DFT results

## trigonal PdNi₂ (No. 164)
GGA-PBE results
lattice parameter a: 2.641 Å
length of lattice vector c: 6.261 Å
mass per unit volume: 9.824 g/cm3
nearest-neighbor distance averaged over all atoms: 2.513 Å

## Mn6SiSnC2 (P4/mmm)
LDA (VWN) results
net magnetic moment μ: 0.5 μB per atom

## ZrTaSi2 (R-3m)
PET-MAD-S 1.6 (machine-learned potential) results
remark: without LO-TO splitting
top zone-centre optical mode: 375 cm⁻¹

## NaAlH4 (I-4m2)
GGA-PBE results
calculated electronic band gap: 2.2 eV

## rhombohedral BaCo₂SbAsO₈ (No. 146)
r²SCAN results
calculated electronic band gap: 0.8 eV

## h-boron nitride, ε_[11̄00] = +2.4%, uniaxial
GW (G₀W₀@PBE) results
calculated electronic band gap: 5.0 eV
experimental value: unstrained BN (hexagonal, P63/mmc): band gap 5.9 eV (direct)

## rock-salt magnesia
LDA results
volume: 9 A^3/atom
experimental value: volume 9.34 Å³/atom (diffraction)

## Sr2TiIrO6 (I4/m)
GGA-PBEsol results
ΔEf: -2.5 eV/atom